Calculated properties

* Sr5SSe4 [I4/mmm], at p = 4 GPa: r2SCAN meta-GGA relative volume change -7.129 %
* Ge3Se2S [P-1]: rVV10 (remark: doubtful: it relaxed to a cell whose proportions differ from the given one's by over 8%) average volume per atom 24.5 Å^3/atom
* strontium calcium gold antimonide SrCaAuSb [F-43m]: PET-OMAD-S (machine-learned potential) Hill shear modulus 22.37 GPa, modulus of elasticity (Hill average) 57.57 GPa, elastic constant C11 89.76 GPa, elastic constant C12 22.66 GPa, elastic constant C44 16.96 GPa, ν_VRH 0.287
* potassium lutetium indium bromide KLuIn2Br6 [R3]: r2SCAN meta-GGA (remark: without LO-TO splitting) highest phonon wavenumber at q = 0 (without LO–TO splitting) 167 cm^-1
* ZrNbAl [I4/mmm]: DFT-LDA DOS within ~0.4 eV of EF 0.855 states/eV per atom
* MgScPtAu intermetallic [F-43m]: r2SCAN meta-GGA DOS within ~0.2 eV of EF 0.462 states/eV per atom, mean Fermi velocity ⟨vF⟩ 8.430 10⁵ m/s, Hill shear modulus 39.46 GPa, modulus of elasticity (Hill average) 107.0 GPa, elastic constant C11 155.2 GPa, elastic constant C12 106.8 GPa
* Ti2Ni intermetallic [I4/mcm]: DFT (PBEsol) frequency of the lowest Γ-point optical mode (negative values denote imaginary frequencies) 137.9 cm^-1
* TiGeO4 [Pmma], superlattice, 2/2 stacking: r2SCAN meta-GGA mean separation ⟨d⟩ between germanium and its 6 closest neighbors 1.895 Å
* iron platinum (FePt) [Amm2]: PBEsol+SOC DOS within ~0.2 eV of EF 0.868 states/eV per atom, largest atomic spin magnetic moment 2.920 μB, highest atom-resolved orbital moment mL in absolute value 0.093 μB [measured: FePt (P4/mmm): ordered moment = 2.8 μB (for Fe)]
* Ta2MoSe4Te2 [P3m1], ε = -3.6% along [11-20], all other strain components zero: rVV10 (remark: doubtful) elastic strain energy 13.44 meV/atom
* Zn2InPN4 [I-4], lattice parameters set to Zn2GaPN4 values: HSEsol calculated minimum direct band gap 3.841 eV
* Cd4S2SeTe [Cm]: HSE06 hybrid DFT calculated VBM–CBM gap 1.42 eV
* L10 TaIr: HISS calculated VBM–CBM gap 0.00 eV
* rubidium sodium gold antimonide RbNaAuSb [Ama2]: DFT (PBEsol) ΔHf -0.39 eV atom⁻¹
* HfFeGa5 intermetallic [P4/mmm], -2.4% strain applied along the [100] axis: HSE06 hybrid DFT average volume per atom 15.6 Å^3/atom
* In7Pb2 intermetallic [P-31m]: vdW-DF-C09 average volume per atom 27.4 Å^3/atom